CaV7O12 (Im-3) / DFT (PBEsol) / E_f: -2.3 eV/atom
NaCl-type CdS / hybrid DFT (HSE06) / a: 5.459 Å / volumetric mass density: 5.899 g/cc / average nearest-neighbor distance: 2.729 Å / minimum first-shell distance around S: 2.729 Å / longest S bond length in the first coordination shell: 2.729 Å; vs lab value: a = 5.464 Å (powder); CdS (wurtzite, zincblende): density = 4.82 g/cm³ (300 K)
Ca2In3MnS8 (R-3m) / hybrid DFT (HSE06) / maximum atom-resolved spin moment: 4.189 Bohr magnetons
NaP3O8 (C2/m) / DFT (PBEsol) / harmonic mean of the directional hole effective masses: 1.628 m_e / median optical transition energy: 12.29 eV
NiCu4 (P4_2/m), at 4 GPa / EAM (force field) / atomic volume: 11 Å³ per atom
CsKInBi (R3m), at 2 GPa / hybrid DFT (HSE06) / average electron effective mass: 0.36 m_e
MnFeCo3Ni2Pd (C2/c) / DFT (PBEsol) / atomic volume: 11 Å³ per atom
ZnZr4In5 (P4/mmm) / DFT (r2SCAN) / E_f: -0.3 eV/atom
IrRu4Ag (P3m1), on the lattice of IrCo4Ag / DFT (PBEsol) / N(E) within ~0.2 eV of E_F: 0.735 states/eV per atom / Hill-averaged shear modulus G_H: 218.1 GPa / isotropic Young's modulus in the Voigt–Reuss–Hill (VRH) scheme: 575.9 GPa / elastic modulus C11: 900.0 GPa / elastic modulus C12: 369.2 GPa / elastic modulus C13: 336.9 GPa
CuIn2PSe2 (I-4m2) / hybrid DFT (HSE06) / calculated VBM–CBM gap: 0.8 eV
WCo5 (Cmmm) / DFT (PBEsol) / net spin moment: 0.8 μB per atom
La3Ru2Si3 (C2/m) / DFT (PBEsol) / atomic volume: 22 Å³ per atom
LiNbO3-type ZnSnO3 (R3c), +1.2% uniaxial strain along [1-100] / DFT (r2SCAN) / average electron effective mass: 0.22 m_e
SrSc2S3O (Cmc2_1), +2.25% biaxial strain in the (001) plane, other dimensions held / DFT (r2SCAN) / energy relative to the unstrained structure: 8.221 meV/atom / average of the two in-plane principal stresses (tension taken as positive): 2.830 GPa
GdOH (R-3m), +3% biaxial strain in the (0001) plane, other dimensions held / DFT (PBEsol) (remark: doubtful) / average electron effective mass: 8.63 m_e
CsAu2PO4 (I-42m) / DFT (r2SCAN) / atomic volume: 16 Å³ per atom
Mn2Fe3Co2Pt (C2/m), +3.6% uniaxial strain along [001] / vdW-DF2 / N(E) within ~0.2 eV of E_F: 0.853 states/eV per atom / near-E_F spin polarization: 5.01 % / maximum atom-resolved spin moment: 2.904 Bohr magnetons
Mo2VTe4 (P-1) / PET-OMat-S (machine-learned potential) / Debye temperature from elastic constants: 265.3 K
V2MnRu3 (P4/mmm) / AM05+SOC (remark: not the ground state) / net spin moment: 0.7 μB per atom
delafossite AgAlO2 (R-3m), -0.8% uniaxial strain along [1-100] / SOGGA11 / atomic volume: 11 Å³ per atom; vs lab value: unstrained AgAlO2 (P63/mmc): volume = 11.09 Å³/atom (diffraction)
ZrTa2Fe3 (P4/mmm), +2.4% biaxial strain in the (001) plane, other dimensions held / AM05 / calculated VBM–CBM gap: 0.0 eV
C4H6N2S4 (P-1), at 1 GPa / LC-ωPBE / calculated E_g^dir: 6.865 eV
KTlCl4 (I4_1/a), +3% biaxial strain in the (100) plane / hybrid DFT (HSE06) / atomic volume: 33 Å³ per atom; vs lab value: unstrained KTlCl4 (I41/a): volume = 30.33 Å³/atom (diffraction)
HfPdSb (P-62m) / HSEsol / calculated VBM–CBM gap: 0.0 eV